DFT results

r2SCAN meta-GGA predicts that Ba₂SrCa₇ in No. 65 has a heat of formation of 0.07 eV/atom.
r2SCAN meta-GGA gives Na₃ReO₄(OH)₂ in No. 11 a heat of formation of -1.73 eV/atom.
r2SCAN meta-GGA gives Fe₄Rh₂Ir₃ in No. 12 a heat of formation of -0.12 eV/atom.
r2SCAN meta-GGA gives Li4Ti3S8 in R-3m a heat of formation of -1.50 eV/atom.
r2SCAN meta-GGA gives La₂MgGaS₅ in No. 36 a heat of formation of -1.85 eV/atom.
r2SCAN meta-GGA predicts that Ag₇MgF₁₂ in No. 148 has a heat of formation of -1.54 eV/atom.
r2SCAN+rVV10 predicts that Cs3HoEr2Te6 in C2/m has a heat of formation of -1.65 eV/atom.
r2SCAN meta-GGA gives K₂C₂O₄·H₂O in No. 15 a heat of formation of -1.51 eV/atom. When K2C2O4·H2O (C2/c) is measured, the formation enthalpy is -1646 kJ/mol for K2C2H2O5 (powder, 298.15 K, solution calorimetry).
r2SCAN+rVV10 predicts that SrSn2Te4 in Cmcm has a heat of formation of -0.68 eV/atom.
r2SCAN meta-GGA gives LaRu2 in P63/mmc a heat of formation of -0.12 eV/atom.
r2SCAN meta-GGA predicts that Sr₂Pd₆CuSi in No. 12 has a heat of formation of -0.53 eV/atom.
r2SCAN meta-GGA gives MgPtAl₃ in No. 62 a heat of formation of -0.55 eV/atom.
r2SCAN meta-GGA predicts that YAu₂Al₅ in No. 71 has a heat of formation of -0.51 eV/atom.
r2SCAN meta-GGA predicts that Ti2Co2Ga in Immm has a heat of formation of -0.33 eV/atom.
r2SCAN meta-GGA gives TiTa2C2 in C2/c a heat of formation of -0.73 eV/atom.
r2SCAN+rVV10 predicts that C₆H₁₄AgClN₂O₄ in No. 11 has a heat of formation of -0.21 eV/atom.